Calculated properties

According to PBE, the Rh-Ni compound Rh5Ni [P-6m2] has a formation energy from the elements of 0.06 eV per atom.

At the PET-OMat-S (machine-learned potential) level, TiCuNi2 [R3m] shows a formation energy from the elements of 0.02 eV per atom.

According to SevenNet-0 (machine-learned potential), LiHP2O6 [R32] (remark: doubtful: it includes the strain energy of another functional's geometry) has a formation energy from the elements of -1.36 eV per atom.

According to RPBE, Ru4SnSi3 [R3] has a formation energy from the elements of -0.36 eV per atom.

At the r2SCAN level, Ta2Ag [Cmmm] shows a formation energy from the elements of 0.33 eV per atom.

According to r2SCAN, SnCdO2 [P4mm] (remark: doubtful: it includes the strain energy of another functional's geometry) has a formation energy from the elements of -1.11 eV per atom.

At the r2SCAN level, HfZr2TiO8 [P-4m2] (remark: doubtful: it includes the strain energy of another functional's geometry) shows a formation energy from the elements of -3.63 eV per atom.

According to MACE-MPA-0 (machine-learned potential), SrGeSe3 [R32] has a formation energy from the elements of -0.68 eV per atom.

According to PBE+D3(BJ), MoReS2Se2 [P3m1] has a formation energy from the elements of -0.54 eV per atom.

According to r2SCAN, tetragonal TaNi3 (remark: doubtful: it includes the strain energy of another functional's geometry) has a formation energy from the elements of -0.33 eV per atom.

According to SevenNet-0 (machine-learned potential), a 2D sheet of calcium magnesium iodide CaMg2I6 has a formation energy from the elements of -1.40 eV per atom.

According to PBE+D3(BJ), BiSbTe3 [Cm] has a formation energy from the elements of -0.12 eV per atom.

At the MACE-MPA-0 (machine-learned potential) level, the strontium titanium hafnium oxide Sr2TiHfO6 [P4/mmm] shows a formation energy from the elements of -3.40 eV per atom.

At the rev-vdW-DF2 level, GaBNP [Pmm2] shows a formation energy from the elements of 0.44 eV per atom.

According to PET-OMat-S (machine-learned potential), the tantalum chromium carbide Ta4CrC5 [R-3m] has a formation energy from the elements of -0.46 eV per atom.

According to r2SCAN, AgSn [R-3m] has a formation energy from the elements of 0.13 eV per atom.

At the PBEsol level, Ge2ZrTiO6 [I4mm] shows a formation energy from the elements of -2.26 eV per atom.

According to PET-MAD-S 1.6 (machine-learned potential), HfZr2Nb2N5 [R3m] has a formation energy from the elements of -1.64 eV per atom.

According to PBEsol+D3, the indium gallium antimonide InGaSb2 [P3m1] has a formation energy from the elements of -0.06 eV per atom.

According to PBEsol, HfSiC2 [P3m1] has a formation energy from the elements of -0.10 eV per atom.

According to LDA, Ge3Si2C3 [P3m1] has a formation energy from the elements of 0.30 eV per atom.

According to rVV10, the strontium bismuth telluride Sr2Bi2Te5 [P-3m1] has a formation energy from the elements of -0.61 eV per atom.

According to PBE+U, SeVO4F [C2/c] has a formation energy from the elements of -1.86 eV per atom.

According to revTPSS, YLuSi2O7 [C2/m] (remark: doubtful: it includes the strain energy of another functional's geometry) has a formation energy from the elements of -3.29 eV per atom.

At the PBE level, the indium aluminum antimonide InAlSb2 [R3m] shows a formation energy from the elements of -0.13 eV per atom.

At the PBEsol level, HfZr2GeO8 [P-4m2] shows a formation energy from the elements of -2.99 eV per atom.

At the PBEsol level, the lead tin zirconium oxide Pb2SnZr3O9 [P-3m1] shows a formation energy from the elements of -2.45 eV per atom.

At the r2SCAN+D3(BJ) level, BiGaSb2Te6 [R3m] shows a formation energy from the elements of -0.17 eV per atom.

At the r2SCAN level, the titanium bismuth iron oxide TiBiFe2O6 [R3] (remark: not the ground state; doubtful: it includes the strain energy of another functional's geometry) shows a formation energy from the elements of -1.96 eV per atom.

At the PBEsol level, the Ni-Pt compound NiPt [P-3m1] shows a formation energy from the elements of 0.06 eV per atom. In the lab, NiPt (P4/mmm) shows a formation enthalpy of -19 kJ/mol (298 K, calorimetry).

According to r2SCAN, GeSn4S2Te3 [I4mm] has a formation energy from the elements of -0.22 eV per atom.

According to WC, rock-salt LiH has a formation energy from the elements of -0.43 eV per atom. Experimentally, it has a formation enthalpy of -90 kJ/mol (rock salt, 298 K).